DFT results

Task: estimate the r2SCAN result for BiMn2Li5P2 (I4/mmm, tetragonal).
Answer: net magnetic moment μ 0.00 Bohr magnetons per atom

Task: estimate the r2SCAN+U result for spinel CrFeZnO4 (Imma, orthorhombic).
Answer: FM stabilisation energy with both spin configurations on a common structure -39.4 meV per magnetic atom, change in ferromagnetic stabilization energy per 1% increase in volume 1.74 meV per magnetic atom, relative volume difference between parallel and antiparallel spin alignments (parallel minus antiparallel) 0.39 %, moment magnitude with parallel spin alignment relative to that with antiparallel alignment 1.01, fraction of the energy advantage of antiparallel over parallel spins lost on a 1% increase in volume 4.4 % and energy difference EFM − E_AFM at the same geometry 39 meV per magnetic atom

Task: estimate the r2SCAN+rVV10 result for InS (I4/mcm, tetragonal).
Answer: calculated energy band gap 0.30 eV
Measurements on InS (orthorhombic, Pnnm) find a band gap of 2.11 eV (single crystal, 10 K, optical absorption).

Q: What does r2SCAN+rVV10 give for KO3 (I4/mcm, tetragonal)?
A: The modulus of rigidity (G) is 12 GPa and the modulus of elasticity is 32 GPa.

Task: estimate the PBEsol result for Ni6ZrHf (P63/mmc, hexagonal).
Answer: net magnetic moment μ 0.00 Bohr magnetons per atom

Q: What does r2SCAN+U give for K2NiAlF6 (I4/mmm)?
A: The mean atomic volume is 13.5 Å³ per atom.

Task: estimate the r2SCAN result for FeMn2Sb2 (Ibam, orthorhombic).
Answer: magnetic anisotropy field μ₀H_K calculated self-consistently with r²SCAN 0.8 T, self-consistent magnetic hardness factor κ at the r2SCAN level 0.77, upper bound on (BH)_max from self-consistent r2SCAN 93 kJ/m³ and μ_0M (r2SCAN) 0.68 T

Task: estimate the r2SCAN+U result for MnCoLiF6 (P42nm, tetragonal).
Answer: maximal altermagnetic spin-splitting energy 0.44 eV, average altermagnetic spin splitting 0.064 eV and energy gain of the most stable altermagnetic configuration over the lowest non-altermagnetic one 3.4 meV per magnetic atom

Task: estimate the HSE06 result for FeK2Se2 (Ibam, orthorhombic).
Answer: calculated smallest direct gap 2.98 eV and crystallographic density Dx 3.23 g/cm3

Q: What does r2SCANh give for HfMgO3 (R-3, rhombohedral)?
A: The calculated energy band gap is 6.54 eV.

Task: estimate the PBEsol result for Hf2LaKS6 (C2/m, monoclinic).
Answer: crystallographic density Dx 4.14 g/cm3

Task: estimate the r2SCAN result for VCrCs2F6 (I4/mmm, tetragonal).
Answer: formation energy -2.96 eV per atom